At the HSE06@PBE level, Ta2O5 (tantalum oxide) [I4/mmm] (at p = 6 GPa) shows a computed minimum direct energy gap of 3.560 eV. Experimentally, Ta2O5 (Amm2) at ambient pressure has a band gap of 4.0 eV (powder, diffuse reflectance).
According to HSE06@PBE, Al2B3N3P2 [Cm] (at 5 GPa) has a computed minimum direct energy gap of 2.349 eV.
At the optB88-vdW level, W2MoS3Se3 [Cm] (+1.6% equibiaxial strain in (001), other strain components zero) shows a computed minimum direct energy gap of 1.450 eV.
According to r²SCAN, SnSiO4 [P21] (+5.4% shear strain between [100] and [010]) has a computed minimum direct energy gap of 3.202 eV.
At the LAK level, elpasolite Cs2NaSbCl6 shows a computed minimum direct energy gap of 3.749 eV.
At the TASK level, ordered LiCl0.5I0.5 [R-3m] (biaxial ε_∥ = -3.6%, (10-10) plane) shows a computed minimum direct energy gap of 5.527 eV.
At the r²SCAN level, ordered Sn0.25Si0.75 [P-3m1] (remark: doubtful: the gap is so narrow that the bands may be crossed or inverted) shows a computed minimum direct energy gap of 0.279 eV.
According to GW (G0W0 from PBE), galena (PbS) [Fm-3m] (biaxial ε_∥ = +1%, (001) plane) has a computed minimum direct energy gap of 0.875 eV. Experimentally, unstrained PbS (rocksalt, Fm-3m) has a smallest direct gap of 0.41 eV (300 K).
According to GLLB-SC, InAlO3 [Imma] (-1% biaxial strain in the (010) plane) has a computed minimum direct energy gap of 3.799 eV.
According to GW (G0W0 from PBE), GeSi3 [P-6m2] has a computed minimum direct energy gap of 1.301 eV.
At the HSE06@PBE level, H2CdO2 [P-3m1] shows a computed minimum direct energy gap of 3.733 eV.
At the GW (G0W0 from LDA) level, InAl2Sb3 (indium aluminum antimonide) [P3m1] (at p = 3 GPa) shows a computed minimum direct energy gap of 1.290 eV.